Calculated properties

| formula | symmetry | case | functional | remark | top zone-centre optical mode [cm⁻¹] | expt. |
|---|---|---|---|---|---|---|
| B1 aluminium nitride | - | ε_[111] = -1%, uniaxial | PBE+D3 | without LO-TO splitting | 475 | AlN (F-43m): highest zone-centre phonon 646 cm⁻¹ (film, infrared spectroscopic ellipsometry) |
| scandium gallium aluminum oxide (ScGa2AlO6) | R3 | (0001) in-plane biaxial strain of -2.25%, no out-of-plane cell relaxation | PBEsol | without LO-TO splitting | 722 | - |
| dibismuth tritelluride | R-3m | - | PBE+D3(BJ) | without LO-TO splitting | 141 | highest zone-centre phonon 138.7 cm⁻¹ (rhombohedral tetradymite-type, single crystal, 15 K, polarized Raman) |
| ordered Ge0.125Si0.875 | Amm2 | - | GFN1-xTB (tight binding) | without LO-TO splitting | 442 | - |
| CuCrS2 | R3m | +3% biaxial strain in the (0001) plane, other dimensions held | PBEsol | without LO-TO splitting | 376 | - |
| Al3P2As | P3m1 | - | r²SCAN | without LO-TO splitting | 443 | - |
| indium gallium aluminum nitride (In2Ga2AlN5) | Imm2 | - | MACE-MPA-0 (machine-learned potential) | without LO-TO splitting | 687 | - |
| ordered CdS0.5Se0.5 | P4/mmm | ε_[001] = -0.8%, uniaxial | PBEsol+D3 | without LO-TO splitting | 230 | - |
| rutile germanium(IV) oxide | - | - | r²SCAN | without LO-TO splitting | 855 | highest zone-centre phonon 873 cm⁻¹ (rutile-type, 300 K, micro-Raman spectroscopy) |
| ZrWO5 | I4mm | - | PBE | without LO-TO splitting | 991 | - |
| Cd4SSeTe2 | R3m | - | Stillinger-Weber (force field) | without LO-TO splitting | 343 | - |
| cadmium copper oxide (CdCuO2) | P-4m2 | - | PBEsol | without LO-TO splitting | 565 | - |